DFT results

Compound, Space group, Case, experiment, Functional, Result
NbZr3O, No. 166, "F_O center, on 1 of 7 sublattice sites", -, PBEsol, substitution energy E_sub 2.5 eV
Pd3Co5, No. 160, -, -, MACE-MPA-0 (machine-learned potential), formation energy 0.1 eV/atom
MoHf2Ba3O9, No. 164, -, -, PBEsol, electronic density of states near the Fermi level (within about 0.4 eV) 0.227 states/eV per atom; spin polarization near the Fermi level 54.57 %; largest single-site spin moment (m_max) 1.040 Bohr magnetons
CuZrGe(0 0 1), No. 62, slab thickness = 7.3 Å, -, r2SCAN, work function 3.4 eV
ordered Ga0.75Al0.25N(0 1 0), No. 8, slab thickness = 6.3 Å, -, r2SCAN, mean nearest-neighbour distance 1.856 Å; film thickness measured between the outermost atomic centers 4.861 Å; shortest interatomic distance d_min 1.786 Å
Ni8CuRhAl10, I4/mmm, -, -, MACE-MPA-0 (machine-learned potential), formation energy -0.7 eV/atom
Bi4Pt2Rh(0 0 1), No. 12, slab thickness = 12.1 Å, -, HSE06, work function 4.3 eV
Ta3HfSi2, No. 42, -, -, AM05, electronic density of states near the Fermi level (within about 0.2 eV) 0.567 states/eV per atom
AlCuNi2, No. 139, -, -, PBEsol, lowest ω_opt(Γ) (< 0 if imaginary) 197.5 cm^-1
SnAgAu4, No. 12, -, -, SevenNet-0 (machine-learned potential), K0 95 GPa
L10 IrNb, -, -, volume = 15.66 Å³/atom (diffraction), PBEsol, volume 16 Å³/atom
NbTa2AsP2(1 1 0), No. 38, slab thickness = 9.5 Å, -, r2SCAN, electronic density of states near the Fermi level (within about 0.2 eV) 0.407 states/eV per atom